Simulation summary

We ran DFT (r2SCAN) on A15 Mo3Pt and found that its α_sol (flat surface) is 30 %, its LSPR quality factor −ε′/ε″ (λ = 633 nm) is 0.20, its reflectance R at λ = 633 nm is 69 % and its visible light transmittance of a film 10 nm thick is 9 %.
We ran hybrid DFT (HSE06) on CuNbN2 [#166] and found that its calculated E_g is 1.16 eV. Experiment gives it an optical gap of 1.3 eV (optical absorption onset).